Simulation summary

| crystal | symmetry | case | functional | remark | result | experimental value |
|---|---|---|---|---|---|---|
| Ag2ZnO4 | I41/a | - | evGW@r2SCAN | - | computed smallest direct gap 2.272 eV | - |
| CaH4O2Br2 | C2/m | - | PBEsol | - | computed smallest direct gap 4.928 eV | - |
| 8H-carborundum | - | +0.5% biaxial strain in the (0001) plane | HSE06 | - | computed smallest direct gap 3.878 eV | unstrained SiC (3C, F-43m): smallest direct gap = 5.8 eV (X5v-X1c critical point transition, assigned with band calculation, reflectivity) |
| β-cristobalite SiO2 | I-42d | +1.2% shear strain between [110] and [001] | r2SCANh | - | computed smallest direct gap 7.424 eV | unstrained SiO2 (P42/mnm): optical gap = 8.75 eV (single crystal, 290 K, optical absorption threshold) |
| MgZn4SeTe4 | R3m | at 2 GPa | OFR2 | - | computed smallest direct gap 1.067 eV | - |
| Ga3AlN3As | Cm | - | HISS | doubtful | computed smallest direct gap 0.653 eV | - |
| Mg4SnSe5 | Immm | - | r2SCAN | - | computed smallest direct gap 1.434 eV | - |
| ordered Mg0.75Zn0.25Te | R-3m | - | HSE06 | - | computed smallest direct gap 0.730 eV | - |
| KZnSH | R-3m | - | r2SCAN | - | computed smallest direct gap 3.018 eV | - |
| Ba3Sr3P3ICl2 | Cm | -2.4% biaxial strain in the (001) plane | LDA | - | computed smallest direct gap 1.241 eV | - |
| In2AlBN4 | I-4 | +1% uniaxial strain along [110] | LAK | - | computed smallest direct gap 2.083 eV | - |
| ordered Sn0.125Si0.875 | Cm | +1.6% biaxial strain in the (001) plane, other dimensions held | B3PW91 | - | computed smallest direct gap 1.618 eV | - |
| Pb4Se2STe | Cm | +2% uniaxial strain along [001], other dimensions held | r2SCAN+SOC | - | computed smallest direct gap 0.412 eV | - |
| Ga4CN2O | I-42m | - | BLYP | - | computed smallest direct gap 1.353 eV | - |
| BaMgAg2V2O8 | P-3 | - | HSE06 | - | computed smallest direct gap 4.700 eV | - |
| AgAlO2 | Pna21 | +1.2% shear strain between [001] and [010] | DD-RSH-CAM | - | computed smallest direct gap 4.283 eV | - |
| ScInZnSe3 | Cmcm | +2% biaxial strain in the (010) plane | r2SCAN+rVV10 | - | computed smallest direct gap 1.385 eV | - |
| Li2AgInCl6 | R3 | - | DD-r2SCANH | - | computed smallest direct gap 5.235 eV | - |
| SrBO3 | P1 | on the lattice of BaBO3 | HSE06 | - | computed smallest direct gap 5.676 eV | - |
| MgCd2BeS4 | Pm | - | HSE06 | - | computed smallest direct gap 3.052 eV | - |
| RbCdAs | P4/nmm | - | MGGAC | - | computed smallest direct gap 1.337 eV | - |
| Cu3AsS4 | P-43m | -2% uniaxial strain along [110] | HSE06 | doubtful | computed smallest direct gap 0.830 eV | unstrained Cu3AsS4 (Pmn21): smallest direct gap = 1.44 eV (optical and photocurrent spectra) |
| Cd4S2SeTe | P3m1 | - | HSE06 | - | computed smallest direct gap 0.793 eV; hole mass (harmonic mean over directions) 0.326 m_e | - |
| Lu2C3N6 | C2/m | - | AM05 | - | computed smallest direct gap 2.704 eV | - |
| Zn5SeTe4 | I-4 | - | HSE06 | - | computed smallest direct gap 2.209 eV | - |
| ZnCd3SeTe3 | Pmm2 | - | DD-RSH-CAM | - | computed smallest direct gap 1.773 eV | - |
| Ga2AlN3 | I-4m2 | at 10 GPa | HSE06 | - | computed smallest direct gap 4.122 eV | Ga2AlN3 (alloy, P63mc): band gap = 4.09 eV (film, photoluminescence peak) |
| Ca4NPTe | Cmcm | on the lattice of Ca4NAsTe | HISS | - | computed smallest direct gap 2.277 eV | - |
| Rb2ZnGeTe4 | I-42m | - | TM | - | computed smallest direct gap 0.939 eV | - |
| CdBe4SSe4 | I-4m2 | - | DD-r2SCANH | - | computed smallest direct gap 3.759 eV | - |
| Na2SrSnBr6 | R3 | on the lattice of Na2CaSnBr6 | revM11 | - | computed smallest direct gap 8.648 eV | - |
| Pb4GeS3Se2 | I4mm | - | LDA | - | computed smallest direct gap 0.637 eV | - |